Calculated properties

crystal; symmetry; system; functional; remark; result; observed
Al₃Cu₂NiY₃ (10-10); P-62m; film thickness 6.0 Å; HSE06; doubtful; average DOS within approximately ±0.2 eV of the Fermi level 0.744 states/eV per atom; -
CoCuIn2; P6/mmm; Sn substituting for In (next to 3 Co, 3 Cu and 3 In), 1 in 18; r2SCAN+rVV10; -; "average DOS within approximately ±0.4 eV of the Fermi level 0.373 states/eV per atom; spin polarization near the Fermi level -25.40 %; total spin magnetic moment of the cell 13.07 μB; largest local spin magnetic moment μ_spin 1.631 μB"; -
Zn₃Cu₂Ni (10-10); P-3m1; film thickness 3.5 Å; r2SCAN; -; "⟨d_NN⟩ 2.355 Å; geometric slab thickness excluding atomic radii 3.225 Å; shortest interatomic distance 2.268 Å"; -
Zn₂Mg₅O₇; Immm; Ca_Mg (site 1 of 3), 20% Ca substitution; HSE06; -; "calculated largest energy gap near the Fermi level 4.589 eV; calculated occupied-unoccupied gap 4.589 eV"; -
PdRhAs (100); P4/nmm; film thickness 3.9 Å; PET-OMat-S (machine-learned potential); -; surface energy 1.06 J/m²; -
ZnTe; -; As_Zn, on 1 of 27 sublattice sites; HSE06; -; "calculated largest energy gap near the Fermi level 1.237 eV; largest local spin magnetic moment μ_spin 0.225 μB"; undoped ZnTe (F-43m): band gap = 2.39 eV (2 K)
YSc2InN; P4/mmm; neutral In vacancy, 30-atom cell, from the pure elements; vdW-DF3-opt2; doubtful: it includes the strain energy of another functional's geometry; formation energy E_f 3.97 eV; -
Hf2CuSi4; Cmcm; (001) surface, 5.5 Å film; PET-OMAD-S (machine-learned potential); -; surface energy 1.98 J/m²; -